Task: estimate the DFT (PBE) result for LaHfBO5 (C2).
Answer: formation energy per atom -3.13 eV/atom

Q: What does PBEsol+U, of the electrons alone, at long wavelengths give for Ca2NiSbO6 (P-1)?
A: The index of refraction is 3.138 and the optical anisotropy Δn is 0.991.

Task: estimate the DFT (r2SCAN) result for Ag6V2F9 (C2/c).
Answer: atomic volume 14.1 Å3/atom

Q: What does DFT (PBE) give for Li2ScCu2Al (P4mm)?
A: The atomic volume is 15.7 Å3/atom.

Q: What does hybrid DFT (HSE06) give for LiAg2SbS3 (Cc)?
A: The calculated band gap is 2.03 eV.

Q: What does r2SCAN+rVV10 give for Rb2KLuBr6 (Pc)?
A: The total magnetic moment per atom is 0.00 μB per atom.

Q: What does DFT (r2SCAN) give for LiMg2Co5Ge2 (R-3m)?
A: The ρ_calc is 6.77 g/cm^3, the formation energy ΔEcp relative to the most competing phases is 210 meV atom⁻¹, the E_coh per atom is 3.60 eV/atom and the electronic DOS g(EF) is 0.45 per eV per atom.

Task: estimate the r2SCAN+rVV10 result for BaUS3 (Pnma).
Answer: formation energy per atom -2.11 eV/atom

Task: estimate the r2SCAN+rVV10 result for SnVF8 (C2/m).
Answer: total magnetic moment per atom 0.00 μB per atom

Task: estimate the r2SCAN+U result for mcconnellite (CuCrO2).
Answer: atomic volume 10.9 Å3/atom
Experiment gives it a volume of 10.91 Å³/atom (diffraction).

Task: estimate the DFT (PBEsol) result for ScPt2Al (P63/mmc).
Answer: formation energy per atom -1.16 eV/atom

Task: estimate the DFT (r2SCAN) result for BaUF6 (C2).
Answer: calculated minimum direct band gap 1.04 eV

Q: What does HSE06+D3 give for KAuTe (P63/mmc)?
A: The calculated band gap is 0.14 eV.

Q: What does DFT (PBE) give for Be4SiN4 (Cmcm)?
A: The atomic volume is 7.5 Å3/atom.

Q: What does DFT (r2SCAN) give for orthorhombic HgO?
A: The formation energy per atom is -0.40 eV/atom.
Measurements on it find a formation enthalpy of -91 kJ/mol (red, orthorhombic).

Task: estimate the a test of r2SCAN+U's magnetic order (no splitting calculated) result for cryolite-type Na3NiF6.
Answer: mean altermagnetic spin-splitting energy calculated with the HSE06 hybrid functional 0.000 eV

Q: What does DFT (r2SCAN) give for Mn3O(CN2)2 (P-3m1)?
A: The total magnetic moment per atom is 0.00 μB per atom.

Task: estimate the DFT (r2SCAN) result for Li2HfN2 (P-3m1).
Answer: formation energy per atom -1.37 eV/atom

Q: What does r2SCAN+rVV10 give for Ga5As3Te3 (Pmm2)?
A: The formation energy per atom is -0.40 eV/atom.

Q: What does DFT (PBE) give for WMn3B4 (Cm)?
A: The ρ_calc is 9.15 g/cm^3, the formation energy ΔEcp relative to the most competing phases is 44 meV atom⁻¹, the E_coh per atom is 6.05 eV/atom and the electronic DOS g(EF) is 0.49 per eV per atom.

Task: estimate the r2SCAN+U result for ilmenite-type NiTiO3.
Answer: atomic volume 10.1 Å3/atom
Measurements on it find a volume of 10.08 Å³/atom (diffraction).

Task: estimate the r2SCAN, calibrated result for MnFe2SiN4 (Pmn21) (element: Fe).
Answer: ⁵⁷Fe Mössbauer isomer shift δ 0.18 mm/s

Q: What does DFT (r2SCAN) give for VPtBe (P63/mmc) (spin-unpolarized)?
A: The compression modulus is 217 GPa.

Task: estimate the DFT (PBE) result for CrTiO4 (I41md).
Answer: atomic volume 10.1 Å3/atom

Task: estimate the DFT (r2SCAN) result for NaCu3Co4O12 (Im-3).
Answer: atomic volume 8.7 Å3/atom

Q: What does DFT (r2SCAN) give for Mn6ZnInC2 (Fm-3m)?
A: The maximum on-site magnetic moment is 3.07 μB, the Js is 0.00 T, the magnitude of the spin polarisation of the Fermi-level density of states is 0.0 % and the energy by which FM order is favored over the best competing order is -22 meV per magnetic atom.

Q: What does hybrid DFT (HSE06) give for LaScTeO6 (P312)?
A: The formation energy per atom is -2.58 eV/atom.

Q: What does HSEsol give for ordered KBr0.5Cl0.5 (Cmc21)?
A: The formation energy per atom is -1.97 eV/atom.

Task: estimate the GW (G0W0 from HSE06) result for Sr4N2IBr (R-3m).
Answer: calculated band gap 3.42 eV

Q: What does hybrid DFT (HSE06) give for SrLaCuO4 (I4mm)?
A: The maximum on-site magnetic moment is 0.99 μB, the Js is 0.00 T and the energy by which FM order is favored over the best competing order is -454 meV per magnetic atom.

Q: What does DFT (PBE) give for CsMn2AsS (I4mm)?
A: The calculated minimum direct band gap is 0.53 eV.

Task: estimate the r2SCAN+rVV10 result for MgAl2H8 (P1).
Answer: calculated minimum direct band gap 3.47 eV